We ran derived from HSE06, and from the study of doping limits (r2SCAN+rVV10, against HSE06's band edges) on LiCuIn2Te4 in No. 82 and found that its energy difference between the n-type and p-type doping limits is 0.97 eV. We ran r2SCAN on ErAgSn in No. 186 and found that its compression modulus is 81 GPa. We ran r2SCAN on the (10-11) surface of Li2Cu3Ga in No. 166 and found that its E_vac − EF is 3.3 eV. When Ge2As2Se5 in No. 164 is calculated with vdW-DF-cx, the calculated bandgap is 0.3 eV. We ran HSE06 on CaSnO2 in Pmmn and found that its calculated smallest valence-to-conduction band separation at the same k-point is 1.26 eV and its bandgap calculated with spin–orbit coupling (SOC) is 1.11 eV. When ZrTiS6 in No. 6 is calculated with optB86b-vdW, the mean atomic volume is 20 Å3/atom. When As3Te4 in No. 166 is calculated with r2SCAN+rVV10, the mean atomic volume is 27 Å3/atom. We ran r2SCAN on AgHgS in No. 12 and found that its density is 7.80 g/cm^3, its E_hull (compound itself excluded from the hull) is 3 meV per atom and its cohesive energy per atom is 2.25 eV atom⁻¹. When Cs24Pr7LuO24 in Cm is calculated with r2SCAN0, the ΔEf is -2.0 eV atom⁻¹. We ran r2SCAN on AgHg2GaTe4 in No. 121 and found that its ε∞ (r2SCAN) is 13.02. We ran r2SCAN on the (10-10) surface of ThHg3 in No. 194 (remark: on (10−10), N next to Th, H to Hg and Th) and found that its r²SCAN barrier height ΔE‡ for dissociating adsorbed NH3 is 1.26 eV, its r2SCAN activation energy for NH3 dissociation from the gas phase is 0.41 eV, its dissociative chemisorption energy of NH3 with fragments on neighbouring sites at the r²SCAN level is -0.26 eV and its r2SCAN saddle-point energy for NH3 dissociation is 0.412 eV. We ran r2SCAN+rVV10 on the (102) surface of defect chalcopyrite ZnAl2Te4 (atoms: as cut, against: ZnTe) and found that its ionization potential (semilocal DFT) is 5.39 eV and its EA (semi-local DFT) is 3.32 eV. When AcRh2Ga2 in No. 129 is calculated with r2SCAN, the mean atomic volume is 20 Å3/atom. When Zr3GeTe3 in I4132 is calculated with r2SCAN+rVV10, the density is 6.74 g/cm^3, the E_hull (compound itself excluded from the hull) is -17 meV per atom, the cohesive energy per atom is 5.27 eV atom⁻¹ and the electronic density of states at the Fermi level N(EF) is 0.39 per eV per atom. We ran HSE06 on orthorhombic PbZrO3 and found that its ΔEf is -2.5 eV atom⁻¹. When AgGaTe2 in I-42d is calculated with r2SCAN, the mean atomic volume is 31 Å3/atom. When it is measured, the volume is 29.51 Å³/atom (diffraction). When AgInSiS4 in No. 82 is calculated with r2SCAN, the density is 3.71 g/cm^3, the E_hull (compound itself excluded from the hull) is 2 meV per atom and the cohesive energy per atom is 3.77 eV atom⁻¹. We ran HSE06 on BaCaSi in No. 62 and found that its calculated smallest valence-to-conduction band separation at the same k-point is 0.66 eV. When Lu2O2(O2) in No. 12 is calculated with r2SCAN, the magnetization M is 0.0 Bohr magnetons per atom. When ThNiAl in No. 189 is calculated with r2SCAN, the ΔEf is -0.6 eV atom⁻¹. When Zr2CSe MAX phase in No. 194 is calculated with PBEsol, the mean atomic volume is 16 Å3/atom. When a silicon interstitial defect (Si_i) in Sm3Cu3Sb4 in No. 220 is calculated with the study of a defect (r2SCAN, against HSE06's band edges), the ΔHf of the defect at EF = E_VBM + Eg/2 in its most favorable growth limit is 3.50 eV and the midgap interstitial formation energy E_form relative to the elemental phase is 3.15 eV. When the (101) surface of Hf3Si in No. 86 is calculated with r2SCAN+rVV10, the E_vac − EF is 3.8 eV. We ran HSE06 on tetragonal Cu3AsS4 and found that its calculated smallest valence-to-conduction band separation at the same k-point is 0.88 eV and its bandgap calculated with spin–orbit coupling (SOC) is 0.71 eV. When it is measured, the band gap is 1.2 eV. We ran DD-r2SCANH with spin-orbit coupling on CdGa2SiN4 in No. 121 and found that its DD-r²SCANH direct–fundamental gap difference Eg,dir − Eg is 0.40 eV. When the (111) surface of Co21Ge2B6 in No. 225 is calculated with r2SCAN, the adsorption energy E_ads of O at the r2SCAN level is -0.50 eV, the adsorption energy E_ads of N at the r2SCAN level is -0.43 eV and the difference in adsorption energies (N minus O) at the r²SCAN level is 0.064 eV. We ran r2SCAN on Hf2Ti2C3 in No. 12 and found that its calculated bandgap is 0.0 eV. When Fe3Co3Si2 in No. 160 is calculated with r2SCAN, the ΔEf is -0.4 eV atom⁻¹. When CuSn2Sb3 in R3m is calculated with r2SCAN+rVV10, the magnetization M is 0.0 Bohr magnetons per atom. When ilmenite CoTiO3 is calculated with r2SCAN, the ΔEf is -2.5 eV atom⁻¹. Measurements on it find a formation enthalpy of -291.5 kcal/mol (298 K). We ran HSE06 with spin-orbit coupling where it matters, averaged at 300 K, over all directions on LaCuOSe in No. 129 (carriers: holes) and found that its avg. mh* at the HSE06 level is 0.82 m0. Measurements on LaCuOSe (P4/nmm) find a hole mass of 1.6 m_e (1.7e+21 carriers per cm³, 298 K, Mg-doped, degenerate p-type, epitaxial film, free-carrier absorption). We ran derived from HSE06, and from the study of self-trapping (r2SCAN, with the carrier's self-interaction removed), with any spin-orbit correction on chekhovichite (Bi2Te2O5(TeO3)2) and found that its calculated bandgap with any SOC correction, minus the depth of the electron polaron level is 0.91 eV.